Computed values

At the HSE06+BSE level, α-quartz GeO2 [P3_121, trigonal] (uniaxial strain ε = +0.8% along [1-100]) shows a n(589 nm) with excitonic effects of 1.842. Experiment gives unstrained GeO2 (quartz, P3121) a refractive index of 1.735.
According to HSE06+BSE, K2 La1 O4 Y1 [P2/m, monoclinic] (shear strain of +3.38% between the [010] and [001] directions) has a n(589 nm) with excitonic effects of 1.994.
At the G0W0+BSE level, Al1 Li1 O4 Zn2 [I-42m, tetragonal] shows a n(589 nm) with excitonic effects of 1.784.
At the HSE06+BSE level, Hf1 O4 Sr2 [Pbam, orthorhombic] shows a n(589 nm) with excitonic effects of 1.978.
At the HSE06+BSE level, Ca1 O4 Sr3 [Pm-3m, cubic] (+1% strain along [001], no Poisson relaxation) shows a n(589 nm) with excitonic effects of 2.042.
According to HSE06+BSE, ZnAl2O4 spinel [Fd-3m, cubic] (under biaxial strain of -3% in the (110) plane, other dimensions fixed) has a n(589 nm) with excitonic effects of 1.809. In experiments on unstrained ZnAl2O4 (Fd-3m), the refractive index is 1.805 (at 589 nm).
According to HSE06+BSE, Br2 Cs1 Rb1 [P4/mmm, tetragonal] (at the lattice parameters of CsRbCl2) has a n(589 nm) with excitonic effects of 1.960.
According to HSE06+BSE, ZrGeO4 [Cmmm] (+0.75% biaxial strain in the (001) plane) has a n(589 nm) with excitonic effects of 2.143.
According to HSE06+BSE, CaO [Cmcm] has a n(589 nm) with excitonic effects of 1.999. Experiment gives CaO (cubic, Fm-3m) a refractive index of 1.83 (at 589 nm, light microscopy).
According to HSE06+BSE, Cd1 I6 Sr2 [P-31m, trigonal] (P = 3 GPa) has a n(589 nm) with excitonic effects of 2.326.
At the HSE06+BSE level, Cd1 Mg3 Se4 [P-43m, cubic] shows a n(589 nm) with excitonic effects of 2.559.
According to G0W0+BSE, C6 Si5 Sn1 [P31m, trigonal] has a n(589 nm) with excitonic effects of 2.750.
At the HSE06+BSE level, beta-AlGaO3 shows a n(589 nm) with excitonic effects of 1.832.
At the G0W0+BSE level, Al1 Ga1 Mg1 S1 Se1 Te2 [P1, triclinic] (under biaxial strain of +1.5% in the (010) plane) shows a n(589 nm) with excitonic effects of 2.714.
At the G0W0+BSE level, Sr1 Te1 [P6_3/mmc, hexagonal] (uniaxial strain ε = -1.2% along [11-20]) shows a n(589 nm) with excitonic effects of 2.558. In experiments on unstrained Sr1 Te1 (Fm-3m), the refractive index is 2.408 (at 589 nm).
According to HSE06+BSE, Cd1 Mg1 S4 Zn2 [I-4, tetragonal] has a n(589 nm) with excitonic effects of 2.483.
At the HSE06+BSE level, Ga1 N1 shows a n(589 nm) with excitonic effects of 2.460. Measurements on it find a refractive index of 2.32 (at 1550 nm).
At the G0W0+BSE level, Ca1 O6 Sn1 Y2 [R3, rhombohedral] (under biaxial strain of +4.5% in the (10-10) plane) shows a n(589 nm) with excitonic effects of 2.060.
According to HSE06+BSE, ilmenite-type ZnSiO3 (uniaxial strain ε = -1.5% along [1-100]) has a n(589 nm) with excitonic effects of 1.924. In the lab, unstrained ZnSiO3 (amorphous) shows a refractive index of 1.65 (at 589 nm).
At the HSE06+BSE level, Al1 B1 N2 [P-4m2, tetragonal] (under biaxial strain of +0.75% in the (110) plane) shows a n(589 nm) with excitonic effects of 2.259.
According to HSE06+BSE, GaAl6BN8 [F-43m] has a n(589 nm) with excitonic effects of 2.231.
According to HSE06+BSE, Br1 Cl1 Ge1 [Pmn2_1, orthorhombic] has a n(589 nm) with excitonic effects of 2.618.
At the HSE06+BSE level, Al1 Ba1 Ga1 Se4 [P4/nbm, tetragonal] shows a n(589 nm) with excitonic effects of 2.601.
At the G0W0+BSE level, Ca1 O2 Sr1 [P4/mmm, tetragonal] shows a n(589 nm) with excitonic effects of 2.012.
At the HSE06+BSE level, zinc-blende BeSe [F-43m, cubic] shows a n(589 nm) with excitonic effects of 2.637.
At the HSE06+BSE level, Rb2Li2SSe [P4mm] shows a n(589 nm) with excitonic effects of 2.225.
At the G0W0+BSE level, Ca1 Ga4 O10 Pb3 [P1, triclinic] shows a n(589 nm) with excitonic effects of 2.344.
According to HSE06+BSE, Ca3 S2 Se1 [P-3m1, trigonal] has a n(589 nm) with excitonic effects of 2.469.
At the HSE06+BSE level, Cs3 H1 O4 S1 [P-43m, cubic] shows a n(589 nm) with excitonic effects of 1.814.
According to HSE06+BSE, Al2 S2 Se1 [I4_1md, tetragonal] has a n(589 nm) with excitonic effects of 2.346.
At the G0W0+BSE level, GeSi5C6 [P31m] (on the lattice of SnSi5C6) shows a n(589 nm) with excitonic effects of 2.714.
At the HSE06+BSE level, Ge1 Hf1 O8 Sn2 [Immm, orthorhombic] shows a n(589 nm) with excitonic effects of 2.054.